Simulation summary

| Compound | Symmetry | Case | Method | Remark | Top optical phonon [cm⁻¹] | experiment |
|---|---|---|---|---|---|---|
| chalcopyrite AgInSe$_2$ | - | -1.5% strain applied along the [110] axis | GAM | without LO-TO splitting | 178 | unstrained AgInSe2 (I-42d): highest zone-centre phonon 219 cm⁻¹ (single crystal, polarised far-infrared reflectivity at room temperature) |
| LiLaSTe | P3m1 | - | GGA-PBEsol | without LO-TO splitting | 364 | - |
| In4AlP4As | Imm2 | - | GGA-PBEsol | without LO-TO splitting | 388 | - |
| HfVTi$_2$S$_8$ | P3m1 | - | r2SCAN+rVV10 | without LO-TO splitting | 392 | - |
| CdHgZnS$_3$ | Pmm2 | - | PET-OMat-S (machine-learned potential) | without LO-TO splitting | 297 | - |
| BaMg2Cu2 | I4/mmm | +0.75% uniaxial strain along [001] | GGA-PBEsol | without LO-TO splitting | 250 | - |
| PdRhIn2 | Fm-3m | - | r²SCAN | without LO-TO splitting | 157 | - |
| CsPbBiCl$_6$ | P312 | - | DFT-LDA | doubtful: it relaxed to a cell whose proportions differ from the given one's by over 8%; without LO-TO splitting | 245 | - |
| TiIr$_2$ | Cmmm | - | PET-OMat-S (machine-learned potential) | without LO-TO splitting | 292 | - |
| Cd3GeN | Pm-3m | - | PET-OMat-S (machine-learned potential) | without LO-TO splitting | 342 | - |
| GaSiO$_3$ | P$\bar{3}$1m | - | MACE-MPA-0+D3(BJ) (machine-learned potential) | without LO-TO splitting | 774 | - |
| ordered InP$_{0.4}$As$_{0.6}$ | Cm | under 6 GPa pressure | r²SCAN | without LO-TO splitting | 355 | - |